Simulation summary

## NiScMg (P-62m)
r²SCAN results
mean atomic volume: 18 A^3/atom

## WMo<sub>4</sub>Al<sub>2</sub> (R3m)
PET-OMat-S (machine-learned potential) results
mean atomic volume: 16 A^3/atom

## PdHfSi (P2<sub>1</sub>/m)
MACE-MPA-0 (machine-learned potential) results
mean atomic volume: 16 A^3/atom
experimental value: PdHfSi (Pnma): volume 16.05 Å³/atom (diffraction)

## Tl2MnBrCl5 (I4mm)
r²SCAN results
mean atomic volume: 26 A^3/atom

## Nb<sub>4</sub>SiBi<sub>2</sub> (I4/mcm)
GGA-PBEsol results
mean atomic volume: 19 A^3/atom

## Bi<sub>2</sub>In (P6/mmm)
PET-OMat-S (machine-learned potential) results
mean atomic volume: 32 A^3/atom

## Zr<sub>6</sub>N<sub>2</sub>O (Pnnm)
GGA-PBEsol results
mean atomic volume: 16 A^3/atom

## CuAgGaAlTe4 (C2)
PET-OMAD-S (machine-learned potential) results
mean atomic volume: 28 A^3/atom

## UCs<sub>2</sub>I<sub>5</sub>Br (I4mm)
r²SCAN results
mean atomic volume: 47 A^3/atom

## Sn<sub>3</sub>Al<sub>3</sub>Ir<sub>4</sub> (P2/m)
GGA-PBEsol results
mean atomic volume: 17 A^3/atom

## Pb<sub>2</sub>MgSe<sub>3</sub> (P-3m1)
HSE results
mean atomic volume: 26 A^3/atom

## NbZrSe<sub>3</sub>Te (Pm)
rVV10 results
mean atomic volume: 25 A^3/atom